Simulation summary

* CoIr3Sb4Te4 (R3), -1.2% biaxial strain in the (0001) plane: LDA calculated energy band gap 0.49 eV
* AlScIn2N4 (I4/mmm, tetragonal), pressure: 8 GPa: TASK calculated energy band gap 2.30 eV
* MgAuCu2 (I-4m2): EAM (force field) (remark: without LO-TO splitting) highest phonon wavenumber at q = 0 (without LO–TO splitting) 335 cm⁻¹
* V2SnPtS8 (P3m1, trigonal): PBEsol+DMFT maximum long-time d-shell magnetic moment in the paramagnetic phase 0.941 μB, maximum instantaneous local moment of a d shell 1.957 μB, mass enhancement factor 1.747
* 2H-Ge, -2% strain applied along the [1-100] axis: vdW-DF3-opt2 lowest Γ-point phonon frequency excluding acoustic modes (imaginary reported as negative) 31.04 cm⁻¹
* Zr2PdPt3Al2 (P3m1, trigonal): HISS calculated energy band gap 0.00 eV
* Hf3PbO8 (Immm): r²SCAN+rVV10 calculated energy band gap 1.98 eV
* KCdP (P6_3/mmc, hexagonal): GAM electron band mass 0.07 m_0
* La2Y2O4TeSe (Amm2, orthorhombic): PBEsol total (electronic + ionic) dielectric constant 26.6
* In4BSb5 (R3m, rhombohedral): PBEsol (remark: without LO-TO splitting) highest phonon wavenumber at q = 0 (without LO–TO splitting) 520 cm⁻¹
* In4BP3Sb2 (Cm, monoclinic): PBEsol polycrystalline shear modulus in the Voigt-Reuss-Hill approximation 32.08 GPa, VRH Young's modulus 82.35 GPa, maximum zone-centre phonon frequency ω_max of the modelled cell 655.8 cm⁻¹, VRH Poisson's ratio 0.283, Vickers hardness H_V from an empirical formula 4.845 GPa, polycrystalline longitudinal sound velocity 4.470 km s⁻¹
* RbH (P6_3/mmc, hexagonal): r²SCAN+D4 (remark: without LO-TO splitting) highest phonon wavenumber at q = 0 (without LO–TO splitting) 800 cm⁻¹
* Ba2Bi2O2Te3 (C2/m): MACE-MPA-0 (machine-learned potential) cell volume per atom 31.5 Å^3/atom
* GeSi3O8 (P2/m, monoclinic): r2SCAN bulk modulus 296 GPa
* BaPtZn2Ge (I4mm, tetragonal): r2SCAN cell volume per atom 21.2 Å^3/atom
* Pt2CuAl (I4/mmm): SCAN cell volume per atom 13.3 Å^3/atom
* Ruddlesden–Popper Sr3Ti2O7 (I4/mmm), -1.6% biaxial strain in the (001) plane: PBEsol cell volume per atom 12.4 Å^3/atom; vs measured: unstrained Sr3Ti2O7 (I4/mmm): volume = 12.92 Å³/atom (diffraction)
* Au2HgGeTe4 (I-42m, tetragonal): PBEsol formation energy per atom -0.03 eV/atom
* FrOsF6 (R-3, rhombohedral): HISS lowest Γ-point phonon frequency excluding acoustic modes (imaginary reported as negative) 19.27 cm⁻¹
* ZnHfSiO5 (C2/c, monoclinic): SevenNet-0+D3(BJ) (machine-learned potential) (remark: without LO-TO splitting) highest phonon wavenumber at q = 0 (without LO–TO splitting) 974 cm⁻¹
* ZrTiTe4 (C2/m, monoclinic): r²SCAN+D3(BJ) cell volume per atom 29.0 Å^3/atom
* KLaTe2 (R3m, rhombohedral): r2SCAN formation energy per atom -1.75 eV/atom
* GdSiO (C2/m), +2% uniaxial strain along [11-20]: SCAN+rVV10 calculated energy band gap 0.60 eV
* Zr4GaSnN2 (P-6m2, hexagonal): PBEsol C33 257.6 GPa, C44 103.9 GPa, VRH Poisson's ratio 0.262, polycrystalline longitudinal sound velocity 6.073 km s⁻¹, polycrystalline shear wave velocity 3.446 km s⁻¹, Debye temperature from elastic constants 450.0 K
* CdAs2 (I4_122, tetragonal), -0.75% strain applied along the [110] axis: PET-OMat-S (machine-learned potential) energy relative to the unstrained structure 0.203 meV/atom, σ (uniaxial, tension positive) -0.330 GPa
* LiZrRuP (F-43m, cubic): PBEsol (remark: without LO-TO splitting) highest phonon wavenumber at q = 0 (without LO–TO splitting) 417 cm⁻¹
* TaSe2 (R-3m, rhombohedral), (0001) in-plane biaxial strain of +2%: LDA+SOC N(E) within ~0.2 eV of E_F 0.644 states/eV per atom, average band velocity magnitude at E_F 4.224 10⁵ m/s
* CoNiZn2 (P4/mmm): PBEsol Debye temperature from elastic constants 429.5 K
* YLuV2Se8 (I-4): HSE12 calculated energy band gap 1.16 eV
* WNbCN (Pmma): PET-OMat-S (machine-learned potential) formation energy per atom -0.34 eV/atom
* AgCu2Cl4 (I-4, tetragonal): PBEsol formation energy per atom -0.51 eV/atom
* BaLaO (P4/nmm): r²SCAN+D3(BJ)-ATM formation energy per atom -1.99 eV/atom